Computed values

Ga₅NAs₄ in No. 119 by r2SCAN+D4+SOC => calculated direct band gap 0.317 eV
In₃Pd₂ in No. 164, -0.8% biaxial strain in the (0001) plane by PBEsol (remark: doubtful: the k-mesh, or the interpolation on it, may be too coarse) => energy relative to the unstrained structure 1.209 meV per atom, mean in-plane stress σ∥ (positive = tensile) -1.411 GPa
LaYGaZn in F-43m by PET-OMAD-S (machine-learned potential) => Hill shear modulus 25.53 GPa, polycrystalline Young's modulus (Hill) 67.04 GPa, elastic modulus C11 76.68 GPa, elastic modulus C12 51.39 GPa, elastic modulus C44 40.71 GPa, ν (Hill average) 0.313
HfZrVN3 in P63mc by r2SCAN => ρph(300 K) in the ab plane 54.69 μΩ cm, phonon-limited resistivity along the c axis at 300 K 54.62 μΩ cm, electron-phonon coupling constant λ 0.342, electron mean free path λ (300 K) 6.926 nm
RbPN₂ in No. 227 by r2SCAN => average electron effective mass 0.43 m₀
KBr in P42/mnm by sX-LDA => calculated direct band gap 4.867 eV [experiment: KBr (rock salt, Fm-3m): band gap 7.4 eV (mostly low-temperature values)]
Zr₅HfMg₃N₃ in No. 8 by r2SCAN (remark: doubtful) => mixing energy relative to MgZr₂N and MgHf₂N in the C2/m structure -1.139 meV per atom
La₃O₄Br in No. 123 by MACE-MPA-0 (machine-learned potential) => elastic modulus C44 0.53 GPa, ν (Hill average) 0.372
Pt₅Ge in No. 2 by PET-OMAD-S (machine-learned potential) => volume 15.0 Å^3/atom
NaLi3Sn2O6 in P1 by PBEsol => Hill shear modulus 29.28 GPa, polycrystalline Young's modulus (Hill) 76.59 GPa, maximum zone-centre vibrational frequency of the computational cell 671.9 cm⁻¹, ν (Hill average) 0.308, polycrystalline longitudinal sound velocity 5.040 km s⁻¹, transverse elastic wave velocity in the polycrystal 2.654 km s⁻¹
manganese monoxide (MnO) in No. 36 by r2SCAN => total magnetic moment per atom 0.00 μB per atom
ordered In₀.₇₅Al₀.₂₅P₀.₅As₀.₅ in No. 156 by GFN1-xTB (tight binding) => frequency of the lowest Γ-point optical mode (negative values denote imaginary frequencies) 20.70 cm⁻¹
Hf₂Te in No. 139 by HSE06 => formation energy per atom -0.37 eV/atom
ordered Y₂Zr₀.₅Ti₀.₅Zn₃ in No. 12 by r2SCAN (remark: doubtful: two programs disagree under PBEsol) => average nearest-neighbor distance 2.938 Å, mean bond length between the Ti site and its 8 nearest neighbours 2.993 Å
Al5AsSb4 in R3m, -0.8% biaxial strain in the (0001) plane by HSE06 => calculated electronic band gap 1.11 eV
ordered MnIn₀.₅Ga₀.₅ in No. 123 by PET-OMat-S (machine-learned potential) => volume 15.4 Å^3/atom
RbMgCl3 in Pm-3m, -0.5% biaxial strain in the (110) plane by PBEsol => volume 24.4 Å^3/atom [experiment: unstrained RbMgCl3 (P63/mmc): volume 25.54 Å³/atom (diffraction)]
Na2PbCdCl6 in R3, +0.5% uniaxial strain along [1-100] by GW (G₀W₀@HSE06) => calculated electronic band gap 5.88 eV
A15 Nb₃Sb, at 2 GPa by r2SCAN => volume 18.2 Å^3/atom [experiment: Nb3Sb (Pm-3n) at ambient pressure: volume 18.19 Å³/atom (diffraction)]
ordered Zr₀.₅Ti₀.₅Te₂ in No. 10, +1.2% biaxial strain in the (100) plane by HSE06+D3(BJ) (remark: without LO-TO splitting) => maximum zone-center phonon frequency (no LO-TO splitting) 279 cm⁻¹
Mg5Se2Te3 in I-4m2, +0.8% uniaxial strain along [001] by r2SCAN (remark: without LO-TO splitting) => maximum zone-center phonon frequency (no LO-TO splitting) 304 cm⁻¹
ordered Mg₀.₂₅Cd₀.₅Zn₀.₂₅Te in No. 160 by r2SCAN => volume 33.2 Å^3/atom
CaNi4O8 in R-3m, -1.5% uniaxial strain along [0001], other dimensions held by PBEsol+DMFT => largest screened d-shell local moment in the paramagnetic phase 1.766 μ_B, largest instantaneous d-shell moment m_inst 1.835 μ_B
Pd6Ge2Si in P-62m, on the lattice of Ni6Ge2Si by r2SCAN => calculated electronic band gap 0.00 eV